Simulation summary

Task: estimate the DFT (r2SCAN) result for A15 IrV₃ (+1.2% biaxial strain in the (111) plane) (remark: without LO-TO splitting).
Answer: highest Γ-point phonon frequency 337 cm⁻¹

Task: estimate the DFT (PBEsol) result for PdTa₂ [P4/nmm] (+0.75% shear strain between [001] and [100]) (remark: without LO-TO splitting).
Answer: highest Γ-point phonon frequency 191 cm⁻¹

Task: estimate the DFT (PBEsol) result for In₄AlAs₂Bi₃ [Imm2] (remark: without LO-TO splitting).
Answer: highest Γ-point phonon frequency 292 cm⁻¹

Q: What does DFT (PBEsol) give for Ti4RuCu [P4/mmm] (remark: without LO-TO splitting)?
A: The highest Γ-point phonon frequency is 328 cm⁻¹.

Q: What does PET-OMat-S (machine-learned potential) give for ordered Zr₄Al₀.₅Ga₀.₅ [P4/m] (remark: without LO-TO splitting)?
A: The highest Γ-point phonon frequency is 256 cm⁻¹.

Task: estimate the PET-MAD-S 1.6 (machine-learned potential) result for ordered In₀.₅Al₀.₅P₀.₂₅As₀.₇₅ [P3m1] (-2.4% biaxial strain in the (10-10) plane) (remark: without LO-TO splitting).
Answer: highest Γ-point phonon frequency 444 cm⁻¹

Task: estimate the DFT (PBEsol) result for AlPS₃Se [P1] (+1.6% biaxial strain in the (001) plane) (remark: without LO-TO splitting).
Answer: highest Γ-point phonon frequency 533 cm⁻¹

Task: estimate the PET-MAD-S 1.6+D3(BJ) (machine-learned potential) result for BiAgLi₂F₆ [R3] (remark: without LO-TO splitting).
Answer: highest Γ-point phonon frequency 457 cm⁻¹

Task: estimate the DFT (PBEsol) result for Sc₅BN₆ [P2/m] (remark: without LO-TO splitting).
Answer: highest Γ-point phonon frequency 710 cm⁻¹

Task: estimate the PET-OMat-S+D3(BJ) (machine-learned potential) result for 1T-tin diselenide [P3̄m1] (remark: without LO-TO splitting).
Answer: highest Γ-point phonon frequency 246 cm⁻¹

Task: estimate the hybrid DFT (HSE06) result for Rb₂AsF₅ [I4mm] (remark: without LO-TO splitting).
Answer: highest Γ-point phonon frequency 627 cm⁻¹

Q: What does PET-OMAD-S+D3(BJ) (machine-learned potential) give for Zn₂CaPCl₃ [Pm] (remark: without LO-TO splitting)?
A: The highest Γ-point phonon frequency is 382 cm⁻¹.

Task: estimate the DFT (PBEsol) result for ordered Ba₀.₅Ca₀.₅WO₄ [I4̄m2] (on the lattice of BaSrW2O8) (remark: without LO-TO splitting).
Answer: highest Γ-point phonon frequency 948 cm⁻¹

Task: estimate the PET-OMat-S (machine-learned potential) result for AlCuNi [Cmcm] (-1.2% biaxial strain in the (010) plane) (remark: without LO-TO splitting).
Answer: highest Γ-point phonon frequency 349 cm⁻¹

In experiments on unstrained HfO2 (monoclinic, P21/c), the highest zone-centre phonon is 774 cm⁻¹ (highest Raman-active mode, Raman spectroscopy).
Task: estimate the DFT (PBEsol) result for anatase hafnium oxide (+2% uniaxial strain along [001]) (remark: without LO-TO splitting).
Answer: highest Γ-point phonon frequency 666 cm⁻¹

Q: What does DFT (r2SCAN) give for Sr2OIBr [Ima2] (remark: without LO-TO splitting)?
A: The highest Γ-point phonon frequency is 468 cm⁻¹.

Task: estimate the DFT (PBEsol) result for rock-salt CaTe [Fm-3m] (-2.4% biaxial strain in the (001) plane) (remark: without LO-TO splitting).
Answer: highest Γ-point phonon frequency 190 cm⁻¹

Q: What does DFT (PBEsol) give for antifluorite dicalcium stannide (remark: without LO-TO splitting)?
A: The highest Γ-point phonon frequency is 174 cm⁻¹.

Task: estimate the DFT (PBEsol) result for CuPtLaCa [P3m1] (remark: without LO-TO splitting).
Answer: highest Γ-point phonon frequency 207 cm⁻¹

Task: estimate the DFT (r2SCAN) result for ordered In₀.₂₅Al₀.₇₅P₀.₅As₀.₅ [Cm] (remark: without LO-TO splitting).
Answer: highest Γ-point phonon frequency 426 cm⁻¹

In experiments on BiSeBr (Pnma), the highest zone-centre phonon is 180 cm⁻¹ (film, Raman).
Task: estimate the rVV10 result for BiSeBr [P21/m] (+1.12% shear strain between [010] and [100]) (remark: without LO-TO splitting).
Answer: highest Γ-point phonon frequency 171 cm⁻¹

Task: estimate the DFT (PBEsol) result for BiAlO₃ [C2/m] (+1% biaxial strain in the (001) plane) (remark: without LO-TO splitting).
Answer: highest Γ-point phonon frequency 635 cm⁻¹

Q: What does DFT (PBEsol) give for Al₂InNP₂ [Imm2] (remark: without LO-TO splitting)?
A: The highest Γ-point phonon frequency is 708 cm⁻¹.

Q: What does DFT-LDA give for RuCa₄ [Pm3̄m] (remark: without LO-TO splitting)?
A: The highest Γ-point phonon frequency is 221 cm⁻¹.